compound & space group & case & method & remark & result & experiment \\
\hline
MnFeCo2Ni4 & Pmm2 & - & AM05 & doubtful: it includes the strain energy of another functional's geometry & ΔE$_f$ 0.0 eV per atom & - \\
PtZrTiS$_6$ & - & isolated sheet & DFT (LDA) & - & calculated VBM–CBM gap 0.8 eV & - \\
Zn$_2$SnSe$_2$Te & No. 156 & at 1.5 GPa & HSE06@PBE & - & calculated VBM–CBM gap 0.6 eV & - \\
SnGe4SiN8 & Pm & -1.6% uniaxial strain along [100] & DFT-PBEsol & - & mean atomic volume 13 A^3/atom & - \\
CsI$_3$ & No. 139 & - & PET-OMAD-S (machine-learned potential) & doubtful: it includes the strain energy of another functional's geometry & ΔE$_f$ -0.8 eV per atom & CsI3 (Pnma): formation enthalpy = -361.9 kJ/mol (298.15 K, National Bureau of Standards evaluation of measurements) \\
ordered Ta$_{0.5}$Nb$_{0.5}$P & No. 5 & - & DFT-PBE & - & lattice constant a 4.723 Å; lattice parameter b 11.43 Å; c-axis lattice parameter 7.465 Å; mass density 8.749 g/cm³; ⟨d$_{NN}$⟩ 2.538 Å; angle between the a and c axes of the conventional cell 108.4 degrees & - \\
VNI & - & isolated sheet & DFT (LDA) & - & vacuum work function 4.0 eV & - \\
Tl$_2$Ga$_2$Se$_3$Te & No. 156 & - & MS2 & - & mean density of states in a window of roughly ±0.4 eV centred on E$_F$ 0.087 states/eV per atom & - \\
SnWS$_2$Se$_2$ & No. 156 & - & rev-vdW-DF2 & - & calculated VBM–CBM gap 0.0 eV & - \\
Ni$_3$GaBi & No. 187 & - & DFT-PBE & - & mean density of states in a window of roughly ±0.2 eV centred on E$_F$ 0.626 states/eV per atom & - \\
G-phase Nb$_6$Co$_{16}$Ge$_7$ & - & - & DFT-PBE & - & magnetic moment per atom 0.0 Bohr magnetons per atom & - \\
double perovskite Sr$_2$MgWO$_6$ & No. 87 & - & DFT-PBE & - & average electronic part of the relative permittivity 4.341; isotropically averaged refractive index n(λ → ∞) 2.083; optical anisotropy Δn (n$_e$ − n$_o$) 0.014 & - \\
In$_2$Al$_3$P$_2$As$_3$ & No. 8 & +2.4% uniaxial strain along [001] & DFT-PBE & - & E$_{strained}$ − E$_{unstrained}$ 4.896 meV per atom; σ$_{uniaxial}$ (tensile > 0) 2.675 GPa & - \\
Ag$_3$Cu$_3$Sn$_2$ & No. 38 & - & DFT-PBEsol & - & d$_{max}$ from Ag to its first coordination shell 3.067 Å & - \\
ordered Hf$_{0.2}$Ti$_{0.8}$N & No. 166 & -1.5% uniaxial strain along [11-20] & DFT-PBE & - & average lateral strain 0.366 % & - \\
ordered GeS$_{0.5}$Se$_{0.5}$ & No. 166 & at 2 GPa & DFT-PBE & - & mean atomic volume 21 A^3/atom & - \\
IrCoCuAl & No. 216 & - & DFT-r2SCAN & doubtful: it includes the strain energy of another functional's geometry & ΔE$_f$ -0.3 eV per atom & - \\
MgZnSnO$_4$ & No. 74 & at 6 GPa & DFT-PBEsol & - & calculated smallest direct gap 1.581 eV & - \\
Y$_2$Al$_5$BN$_8$ & No. 156 & at 9 GPa & DFT-PBE & - & lattice constant a 3.173 Å; c-axis lattice parameter 20.60 Å; mass density 4.029 g/cm³; ⟨d$_{NN}$⟩ 1.856 Å & - \\
hexagonal WSi$_2$ & No. 180 & - & PET-OMat-S+D3(BJ) (machine-learned potential) & - & mean atomic volume 13 A^3/atom & WSi2 (I4/mmm): volume = 13.48 Å³/atom (diffraction) \\
W$_2$Re$_2$SSe$_7$ & No. 6 & +2.4% uniaxial strain along [100] & r²SCAN+D3(BJ) & - & d$_{max}$ from S to its first coordination shell 2.397 Å; average lateral strain -0.514 % & - \\
rock-salt CsF & Fm-3m & +3% biaxial strain in the (001) plane, other dimensions held & DFT-r2SCAN & without LO-TO splitting & highest optical phonon frequency at Γ 128 cm^-1 & CsF (Fm-3m): highest zone-centre phonon = 127 cm⁻¹ (film, far-infrared transmission) \\
Ni$_3$In$_2$Bi$_2$ & No. 12 & -2.4% biaxial strain in the (010) plane & DFT-PBEsol & - & lattice constant a 12.25 Å; lattice parameter b 4.233 Å; c-axis lattice parameter 5.249 Å; mass density 10.56 g/cm³; ⟨d$_{NN}$⟩ 2.596 Å; minimum distance from Ni to its nearest neighbors 2.550 Å & - \\
SnGeSi$_2$O$_8$ & No. 6 & - & HSE06@PBE & - & calculated VBM–CBM gap 4.3 eV & - \\
AlB$_2$As$_3$ & No. 164 & at 4.5 GPa & PBE+D3(BJ) & doubtful: the k-mesh, or the interpolation on it, may be too coarse & lattice constant a 3.338 Å; c-axis lattice parameter 18.65 Å; mass density 5.044 g/cm³; ⟨d$_{NN}$⟩ 2.062 Å; minimum distance from Al to its nearest neighbors 2.095 Å; d$_{max}$ from Al to its first coordination shell 2.095 Å & - \\
ordered GaAs$_{0.5}$Sb$_{0.5}$ & No. 160 & - & DFT-PBEsol & - & mean density of states in a window of roughly ±0.2 eV centred on E$_F$ 0.029 states/eV per atom & - \\
NbMoPt$_6$ & No. 187 & -2% uniaxial strain along [0001] & PET-OMat-S (machine-learned potential) & - & mean atomic volume 16 A^3/atom & - \\
ordered CdS$_{0.6}$Se$_{0.4}$ & No. 8 & -1.5% biaxial strain in the (001) plane & DFT-PBE & - & lattice constant a 13.94 Å; lattice parameter b 4.202 Å; c-axis lattice parameter 10.49 Å; mass density 5.001 g/cm³; ⟨d$_{NN}$⟩ 2.579 Å; minimum distance from Cd to its nearest neighbors 2.553 Å & - \\
Co2Mg11 & I-43m & - & AM05 & doubtful & mean density of states in a window of roughly ±0.4 eV centred on E$_F$ 0.542 states/eV per atom & - \\
ordered Ge$_{1.5}$Si$_{1.5}$N$_4$ & No. 146 & -1.6% biaxial strain in the (10-10) plane & DFT-PBE & - & calculated VBM–CBM gap 3.2 eV & - \\
GeSn5N8 & F-43m & - & DFT-PBEsol & - & calculated VBM–CBM gap 0.4 eV & - \\
TiSiC2 & Cm & - & HSEsol & - & calculated VBM–CBM gap 1.7 eV & - \\